Computed values

According to MACE-MPA-0 (machine-learned potential), TaSiC₂ in R3m (remark: without LO-TO splitting) has a maximum zone-center phonon frequency (no LO-TO splitting) of 645 cm-1. According to rev-vdW-DF2, Pb₂Ga₂Te₅ in P3̄m1 (-3% biaxial strain in the (11-20) plane) has a volume of 29.5 Å³/atom. At the GGA-PBEsol level, K₂AgCoF₆ in Fm3̄m shows a DOS spin polarization near E_F of -71.10 % and a largest atomic spin magnetic moment of 2.529 μB. According to GGA-PBEsol, BiSc₂N₃ in Immm has a calculated minimum direct band gap of 1.194 eV. According to GGA-PBE, RuFeAl₂ in P4/mmm has a volume of 12.9 Å³/atom. At the GGA-PBEsol level, Ba₂TiPbO₆ in P4/mmm shows an average electron effective mass of 0.30 m₀. At the HSE03 level, Sr₂TiZrO₆ in P4/mmm (on the lattice of Sr2TiRuO6) shows a calculated minimum direct band gap of 3.941 eV. At the r²SCAN+D3(BJ) level, a sheet of WSeTe (+1% biaxial strain in its plane) shows an average electron effective mass of 0.34 m₀. At the r²SCAN level, Pt2Mo-type VNi₂ (-1.5% biaxial strain in the (100) plane) shows a volume of 11.0 Å³/atom. In experiments on unstrained VNi2 (Immm), the volume is 11.57 Å³/atom (diffraction). At the SevenNet-l3i5 (machine-learned potential) level, PbZnSb₄O₁₂ in P3̄1m shows a bulk elastic modulus of 101 GPa. According to r²SCAN, a two-dimensional crystal of V₃SnS₈ (remark: doubtful: it includes the strain energy of another functional's geometry) has a formation energy per atom of -0.78 eV atom⁻¹. At the vdW-DF-C09 level, MgAg₄Sb₂ in R3̄m shows a mean density of states in a window of roughly ±0.2 eV centred on E_F of 0.209 states/eV per atom.